Calculations on CuCo2InS4 (I-42m) with r2SCAN yield a cell volume per atom of 19.5 Å³/atom.
Calculations on TiPd5Te (P4/mmm) with r2SCAN yield a net spin moment of 0.00 Bohr magnetons per atom.
With r2SCAN+D4, we obtain for Ta7S (P4/nmm) (remark: with spin-orbit coupling) a formation energy ΔE_cp relative to the most competing phases of 33 meV atom⁻¹.
Calculations on GaVO4 (P3121) with G0W0 from r2SCAN (with r2SCAN's spin-orbit coupling added) yield a calculated minimum direct band gap (G0W0+SOC) of 6.04 eV and a calculated minimum direct gap minus fundamental gap from G0W0 with spin-orbit coupling of 0.00 eV.
With r2SCAN+rVV10, we obtain for a neutral Se vacancy in Y8MgCd3Se16 (P-4m2) a change in net spin moment caused by a single vacancy of 0.00 Bohr magnetons.
With r2SCAN+D4, we obtain for LiH2AsO4 (C2) a cell volume per atom of 10.4 Å³/atom. Experiment gives LiH2AsO4 (Pna21) a volume of 11.31 Å³/atom (diffraction).
Calculations on Cu2BeSiTe4 (Pmn21) with r2SCAN+rVV10 yield an E_form of -0.17 eV atom⁻¹.
With HSE06+D3, we obtain for BaIn2SiSe2S4 (Fdd2) a calculated minimum direct band gap of 3.48 eV, a bandgap calculated with spin–orbit coupling (SOC) of 3.44 eV, a calculated density of 3.81 g/cm³ and a formation energy ΔE_cp relative to the most competing phases of 83 meV atom⁻¹.
Calculations on a (001)-oriented Ba2ZnAs2S6 surface (P21) (against: CdTe) with r2SCAN+rVV10 yield a semilocal IP of 6.05 eV and a semilocal EA of 4.02 eV.
With r2SCAN+rVV10, we obtain for CsLa2SbTe2 (P-3m1) an E_form of -1.67 eV atom⁻¹.
Calculations on a (100)-oriented RbNaAgSbSe4 surface (I-4) with r2SCAN+rVV10 yield a surface energy γ of 0.29 J/m².
With r2SCAN+rVV10, we obtain for a (0001)-oriented Bi11Te10Se4Cl6 surface (R-3m) a surface energy γ of 0.10 J/m².